First-principles data

Q: What does r2SCAN+D4 give for MgCaPO4F [C2/c] (+2.25% shear strain between [100] and [010])?
A: The one-third of the trace of the high-frequency dielectric tensor is 2.623 and the static refractive index n(0) averaged over directions is 1.619.
In the lab, unstrained MgCaPO4F (isokite, C2/c) shows a refractive index of 1.594 (at 589 nm, monoclinic).

Task: estimate the r2SCAN-L result for MnZnGa [P4/nmm].
Answer: net magnetization 0.9 μ_B/atom

Q: What does DFT-r2SCAN give for Al2Y [P6_3/mmc]?
A: The intrinsic resistivity at 300 K is 26 μΩ-cm.

Q: What does MACE-MPA-0 (machine-learned potential) give for LuYH4 [P4/mmm] (1 + 1 superlattice)?
A: The E_f is -0.8 eV atom⁻¹.

Task: estimate the DFT-r2SCAN result for GaAl2N3 [I-4m2] (-3% uniaxial strain along [001]).
Answer: a 3.158 angstrom, unit cell dimension c 12.81 angstrom, density 4.307 g/cm^3, avg. NN distance r_NN 1.896 angstrom, shortest Al–neighbor distance in the first coordination shell 1.885 angstrom and maximum distance from Al to its first-shell neighbors 1.891 angstrom

Q: What does DFT-r2SCAN give for AgK4RbSb2 [R-3m]?
A: The directional harmonic mean hole mass ⟨1/m_h*⟩⁻¹ is 0.882 m_0.

Task: estimate the DFT-PBEsol result for SnNaH [P2_1/m].
Answer: E_f -0.1 eV atom⁻¹

Task: estimate the HISS result for In3AlP3Bi [R3m].
Answer: calculated E_gap 0.8 eV

Task: estimate the PBEsol+D3(BJ) result for AlGaZnS4 [I-4].
Answer: calculated E_gap 2.8 eV

Q: What does Stillinger-Weber (force field) give for Zn2Cd2S3Se [Cmm2] (+2.4% uniaxial strain along [010])?
A: The strain energy is 4.245 meV atom⁻¹ and the axial stress under uniaxial loading (tensile positive) is 2.443 GPa.

Task: estimate the DFT-r2SCAN result for MgK2SiS4 [I-42m].
Answer: static k value 7

Task: estimate the DFT-PBEsol result for cubic SnTe (-1% biaxial strain in the (111) plane).
Answer: strain energy 1.509 meV atom⁻¹ and half-trace of the in-plane stress tensor (compression negative) -0.710 GPa

Q: What does DFT-r2SCAN give for In2STeSe [Cc]?
A: The static k value is 12.

Task: estimate the DFT-r2SCAN result for Ti2Si [P6_3/mmc].
Answer: energy difference ΔE with respect to the P-62m phase 54.64 meV atom⁻¹

Q: What does PET-OMat-S (machine-learned potential) give for A15 Cr3Si (-1.2% biaxial strain in the (110) plane)?
A: The lowest zone-center optical phonon frequency (negative if imaginary) is 213.5 1/cm.

Task: estimate the mBEEF result for AlGa2N3 [I-4m2] (-1.5% biaxial strain in the (110) plane).
Answer: calculated smallest valence-to-conduction band gap at the same k-point 2.970 eV
Measurements on AlGa2N3 (alloy, P63mc) find a band gap of 4.09 eV (film, photoluminescence peak).